## GaAsSe [P-3m1]
r²SCAN+rVV10 results
average volume per atom: 24.2 A^3/atom

## cubic Pr₃SrTe₄ [Pm-3m, No. 221]
r²SCAN results
lowest plasma energy ħω_p over all polarisations: 4.76 eV
intermediate-to-maximum principal plasma frequency ratio: 1
solar absorption efficiency of a flat surface: 52 %
T_vis (daylight, 200 nm thick film): 19 %
−ε_1/ε_2 at 555 nm: 0.00
555 nm reflectivity: 6 %

## monoclinic wolframite-type copper tungstate [P2/c, No. 13]
r²SCAN+U, with HSE06's ε∞ results
ε(0): 15.0

## trigonal tellurium disulfide [P-3m1, No. 164]
HSE06+D3 results
ΔH_f: 0.13 eV atom⁻¹

## Be2Si2C3 [P42/nmc]
HSE results
calculated band gap: 1.59 eV

## CaIn4Sn4 [I4/mmm], (301) surface
r²SCAN results
E_vac − E_F: 3.81 eV

## rhombohedral PbGeTe₂ [R3m, No. 160]
r²SCAN+rVV10 results
G-modulus: 21 GPa
Young modulus: 52 GPa

## hexagonal Nb₆AgS₈ [P-6, No. 174]
GGA-PBEsol results
average volume per atom: 17.2 A^3/atom

## tetragonal cadmium diarsenide [I4₁22, No. 98], temperature: 300
r²SCAN+rVV10 results
maximum directional lattice thermal conductivity at room temperature from the Boltzmann transport equation with r2SCAN: 5.26 W/m·K
direction-averaged phonon thermal conductivity of the isotopically pure crystal at room temperature from the Boltzmann transport equation with r2SCAN: 3.56 W/m·K
four-phonon scattering fraction for heat-carrying modes at room temperature from the Boltzmann transport equation with r2SCAN: 12.1 %
Λ_50 at room temperature (phonon BTE, r2SCAN): 53.5 nm
lattice thermal conductivity along the a axis at room temperature from the Boltzmann transport equation with r2SCAN: 2.67 W/m·K
phonon thermal conductivity along b at room temperature from r²SCAN Boltzmann transport calculations: 2.67 W/m·K

## MgCu3H [Pm-3m]
r²SCAN results
ΔH_f: 0.08 eV atom⁻¹

## hexagonal VAgS₂ [P6₃/mmc, No. 194]
r²SCAN+rVV10 results
total magnetic moment per atom: 0.00 μB/atom

## CdIn3AsSe4 [C2221]
r²SCAN+rVV10 results
mass density: 5.50 g cm⁻³
decomposition energy ΔE_d (compound minus competing phases): 8 meV/atom
cohesive energy per atom: 3.20 eV atom⁻¹

## orthorhombic Nb₂CaO₄ [Pbcm, No. 57]
HSE results
calculated band gap: 2.16 eV

## tetragonal ordered Ge₀.₇₅Si₀.₂₅ [I-42d, No. 122]
r²SCAN results
G-modulus: 60 GPa
Young modulus: 142 GPa

## triclinic NaPTeO₅ [P-1, No. 2]
r²SCAN+rVV10 results
mass density: 4.24 g cm⁻³
decomposition energy ΔE_d (compound minus competing phases): -38 meV/atom
cohesive energy per atom: 4.66 eV atom⁻¹

## rhombohedral Ag₃Rb₁₁O₅ [R3m, No. 160]
rev-vdW-DF2 results
total magnetic moment per atom: 0.00 μB/atom

## monoclinic GeN₂S₂O₈F₆ [P2₁/c, No. 14]
HSE results
calculated band gap: 3.56 eV

## orthorhombic BeLiNaF₄ [Pnma, No. 62]
r²SCAN, of the electrons alone, at long wavelengths results
optical anisotropy Δn: 0.010
real part of the refractive index: 1.343

## HgBe5Pd2Te8 [P-4m2], temperature: 300
Boltzmann equation in PET-MAD, on a structure that the potential relaxed and DFT didn't results
off-diagonal share of the lattice thermal conductivity at room temperature in an MLIP-based BTE calculation: 3.52 %
4ph share of the total scattering rate of heat-carrying phonons at room temperature (phonon BTE with an ML potential): 13.3 %
phonon mean free path at 50% cumulative lattice thermal conductivity at room temperature (BTE, machine-learning potential): 24.5 nm
κ_lat (a axis, 300 K, MLIP-BTE): 5.70 W/m·K
κ_ph,b (300 K, MLIP + BTE): 5.70 W/m·K
lattice thermal conductivity κ_L in the c direction at room temperature from the phonon BTE with a machine learning interatomic potential: 0.73 W/m·K

## tetragonal iron trigallide [P4₂/mnm, No. 136]
r²SCAN results
ΔH_f: -0.10 eV atom⁻¹
experiment: formation enthalpy = -99.2 kJ/mol, or -0.257 eV/atom (powder, 298 K, direct synthesis calorimetry)

## orthorhombic CdSb₂ [Pna2₁, No. 33]
r²SCAN+rVV10 results
mass density: 5.57 g cm⁻³
decomposition energy ΔE_d (compound minus competing phases): 37 meV/atom
cohesive energy per atom: 2.31 eV atom⁻¹

## orthorhombic Ga₃LaBaO₇ [Cmm2, No. 35]
r²SCAN results
total magnetic moment per atom: 0.00 μB/atom

## MgSb2 [I4122]
r²SCAN results
bulk modulus B_0: 33 GPa

## cubic Y₃S₄ [I-43d, No. 220]
r²SCAN results
total magnetic moment per atom: 0.00 μB/atom

## γ-tricalcium phosphate, (01-15) facet
r²SCAN results
surface formation energy: 0.85 J m⁻²

## tetragonal lutetium oxybromide [P4/nmm, No. 129]
r²SCAN+rVV10 results
G-modulus: 29.7 GPa
Young modulus: 72.5 GPa

## tetragonal YTlTe₄ [P4/mcc, No. 124]
HSE results
calculated minimum direct band gap: 1.21 eV

## triclinic W₇Sc₈Gd₈TeO₄₈ [P1, No. 1]
r²SCAN results
ΔH_f: -3.16 eV atom⁻¹

## trigonal BiSn₅Rh₆ [P31m, No. 157]
r²SCAN results
G-modulus: 71 GPa
Young modulus: 182 GPa

## monoclinic Ti₂Ga₂La₈O₁₉ [Pm, No. 6]
HSE06, of the electrons alone, at long wavelengths results
optical anisotropy Δn: 0.023
real part of the refractive index: 1.941

## monoclinic SnCd₅Cs₂Se₈ [C2/c, No. 15]
r²SCAN+rVV10 results
G-modulus: 10 GPa
Young modulus: 27 GPa

## rhombohedral W₃Nb [R-3m, No. 166]
r²SCAN results
mass density: 16.37 g cm⁻³
decomposition energy ΔE_d (compound minus competing phases): 8 meV/atom
cohesive energy per atom: 7.64 eV atom⁻¹
DOS at E_F: 0.41 per eV per atom